Simulation summary

crystal	symmetry	case	experimental value	theory	remark	result
trigonal InGaSeS	P3m1, trigonal	-	-	PBE+D3(BJ)	-	E_f -0.57 eV/atom
CuCrSnS4	Imma	Ga substituting for Sn, 1 in 4	-	PBEsol	-	substitution energy -0.01 eV
PdNiGeSi	Pmn21	(100) surface, 5.2 Å film	-	LDA	-	work function Φ 4.63 eV
rhombohedral Pb2CGe	R3m, rhombohedral	N_C, 1 out of 7	-	LDA	-	average DOS within approximately ±0.4 eV of the Fermi level 0.342 states/eV per atom
hexagonal ZrTaN2	P-6m2, hexagonal	-	-	PBE	-	average DOS within approximately ±0.2 eV of the Fermi level 0.375 states/eV per atom; average Fermi velocity 4.410 10⁵ m/s
orthorhombic Ge2SSe	Pmc2_1, orthorhombic	nanosheet, 4-layer-thick film	-	LDA	-	cleavage energy E_cl 0.52 J m-2
CaF2-type NiSi2	-	(1 1 0) surface, 11.4-Å-thick slab	-	PBE	-	average DOS within approximately ±0.2 eV of the Fermi level 0.260 states/eV per atom
rhombohedral GeBi2Te4	R3m, rhombohedral	-	GeBi2Te4 (R-3m): band gap = 0.2 eV	HSE06	doubtful: the step to a band edge, which was taken from another method's bands, may not hold here	calculated lowest direct band-gap energy E_dir 0.476 eV
Ga3AsSb2	P3m1	S substituting for Sb (site 1 of 2), under +3% of biaxial strain in the (0001) plane ({111} on the underlying cubic axes), 1 in 8	-	LDA	-	substitution energy -0.21 eV
orthorhombic MgGeN2	Pna2_1, orthorhombic	-	MgGeN2 (Pna21): band gap = 4.28 eV (film, optical transmittance)	HSE06@PBE	-	calculated E_g 4.07 eV
monoclinic Ga6N5P	Cm, monoclinic	C_N (site 3 of 5), 1 out of 10	-	PBEsol	doubtful	substitution energy 2.15 eV
orthorhombic AuCuSb	Pmm2, orthorhombic	(0 1 0) surface, 10.5-Å-thick slab	-	PET-OMat-S (machine-learned potential)	-	E_surf 0.61 J m-2
cubic Si7Ge	P-43m, cubic	-	-	PBEsol	-	V/N 20.4 Å3/atom
monoclinic NbWS2Te2	Cm, monoclinic	-	-	r2SCAN+D3(BJ)	-	E_f -0.68 eV/atom
trigonal CsTlI2	P-3m1, trigonal	(10-10) surface, 4.5-Å-thick slab	-	PBEsol	-	electron affinity 2.68 eV
hexagonal VS2	P6_3/mmc, hexagonal	nanosheet, 4-layer-thick film	-	PBE+D3(BJ)	-	work function Φ 5.96 eV
rhombohedral Sn3Ge3N8	R3, rhombohedral	-	-	PBE	-	calculated maximum gap around the Fermi energy 0.461 eV; calculated energy separation between the highest filled and lowest empty states 0.461 eV
orthorhombic KNaLi2Te2	Pmma, orthorhombic	(1 1 0) surface, 7.0-Å-thick slab	-	HSE06	-	electron affinity 2.42 eV
tetragonal Ga3As2Sb	I-4m2, tetragonal	(1 0 0) surface, 4.1-Å-thick slab	-	PBE	-	ionization potential 4.85 eV
Al3GaTe2SeS	-	nanosheet	-	revPBE+D3	doubtful: it includes the strain energy of another functional's geometry	E_f -0.46 eV/atom
CoFe	-	(110) film, about 10 Å thick, with Pt for the outermost Fe	-	PBE	-	work function Φ 5.34 eV
CsCl-type LiPd	Pm-3m	(110) surface, 10.4 Å film	-	PBEsol	-	average nearest-neighbour interatomic distance 2.516 Å; film thickness (nucleus to nucleus) 8.828 Å; min. internuclear distance 2.466 Å
Sr2NbTiO6	P4/mmm	neutral O vacancy (next to 2 Ti), 30-atom cell, from the pure elements	-	SevenNet-0 (machine-learned potential)	-	defect formation enthalpy ΔH_f 5.30 eV
InSb	-	(1 1 0) surface, 9.1-Å-thick slab	electron affinity = 4.59 eV (single crystal, (110) face, photoelectric threshold minus gap)	LDA	-	electron affinity 4.07 eV